Simulation summary

With GGA-PBE, we obtain for Cu in I4/mmm a volume of 12.1 Å³/atom. Measurements on Cu (Fm-3m) find a volume of 11.79 Å³/atom (293 K, diffraction).
Calculations on SrSi6N8 in Imm2 (-3% uniaxial strain along [001]) with GGA-PBEsol yield a volume of 11.6 Å³/atom. In the lab, unstrained SrSi6N8 (Imm2) shows a volume of 11.64 Å³/atom (diffraction).